DFT results

crystal & symmetry & system & experiment & theory & remark & result \\
\hline
Hf3Pt3Ge2C & No. 119 & - & - & DFT (r2SCAN) & - & volume per atom 18.3 Å³/atom \\
InAu2AsS4 & No. 1 & pressure: 6 GPa & - & TASK & - & calculated VBM–CBM gap 0.92 eV \\
Ti & P6/mmm & - & Ti (P63/mmc): volume 17.66 Å³/atom (diffraction) & PET-MAD-S 1.6 (machine-learned potential) & - & volume per atom 17.1 Å³/atom \\
Mg2Sc2Cu3 & No. 166 & - & - & DFT (PBEsol) & - & ρ(300 K) 29.6 uOhm cm \\
CuCd2GaSe4 & No. 82 & (110) plane strained biaxially by -3.6% & - & SevenNet-l3i5 (machine-learned potential) & without LO-TO splitting & top zone-centre optical mode 233 1/cm \\
Ti4MoWAl6 & C2/m & - & - & WC & - & N(E) within ~0.4 eV of EF 0.625 states/eV per atom \\
Be3Zn3S5Se & No. 156 & (0001) plane strained biaxially by -1% & - & HSE06+BSE & - & index of refraction at 589 nm (excitons included) 2.518 \\
ZnScGaSe3Te & P1 & - & - & DFT (PBEsol) & - & static dielectric constant ε0 11.5 \\
SrB2SiO6 & No. 148 & - & - & hybrid DFT (HSE06) & - & lowest q = 0 optical phonon frequency ν_opt (minus sign if imaginary) 136.3 1/cm \\
TiVMo2O6 & R3 & - & - & r2SCAN+D3(BJ)-ATM & doubtful & N(E) within ~0.2 eV of EF 0.216 states/eV per atom; DOS spin polarization near EF -86.77 %; max. atomic spin moment ms 1.711 μB \\
Sr2Li2HfSe5 & No. 12 & - & - & DFT (r2SCAN) & - & aggregate shear-wave velocity VS 2.215 km/s; ΘD (elastic) 252.1 K \\
zinc-blende BeS & - & (110) plane strained biaxially by -1% & - & G0W0+BSE & - & index of refraction at 589 nm (excitons included) 2.466 \\